DFT results

HSE06+D3 predicts that ZrTe3O8 (space group Ia-3) has a unit cell dimension a of 11.163 Å. When it is measured, a = 11.308 Å (293 K, diffraction).
B3LYP gives Sr2SnS3F2 (space group Pnma) a unit cell dimension a of 6.063 Å, a unit cell dimension b of 19.169 Å and a unit-cell parameter c of 6.094 Å. Measurements on it find a = 5.936, b = 18.842, c = 5.949 Å (diffraction, on the paper's own axes).
rev-vdW-DF2 predicts that L21 Co2TiAl has a unit cell dimension a of 5.796 Å. Measurements on it find a = 5.847 Å (L2_1 (Heusler)).
PBE+D3 predicts that Cs2HfF6 (space group P-3m1) has a unit cell dimension a of 6.434 Å and a unit-cell parameter c of 5.063 Å. Measurements on it find a = 6.39, c = 5 Å (hexagonal, powder, X-ray diffraction card).
r2SCAN-L gives triclinic TlSbS2 a unit cell dimension a of 6.263 Å, a unit cell dimension b of 6.485 Å, a unit-cell parameter c of 11.938 Å, a unit cell angle ∠(b, c) of 101.04 degrees, a lattice angle β of 98.08 degrees and a unit-cell parameter γ of 104.05 degrees. In experiments on TlSbS2 (P-1), a = 6.123, b = 6.293, c = 11.838 Å (on the paper's own axes).
r2SCAN+D4 gives Ag2VI3O11 (space group Pbca) a unit cell dimension a of 7.067 Å, a unit cell dimension b of 34.787 Å and a unit-cell parameter c of 7.757 Å.
SCAN predicts that lacunar spinel GaMo4S8 (space group F-43m) has a unit cell dimension a of 9.776 Å. Measurements on it find a = 9.74 Å (diffraction).
r2SCAN predicts that CrF3 (space group R-3c) has a unit cell dimension a of 4.959 Å and a unit-cell parameter c of 13.245 Å. As measured, it has a = 4.989, c = 13.219 Å (VF3 type).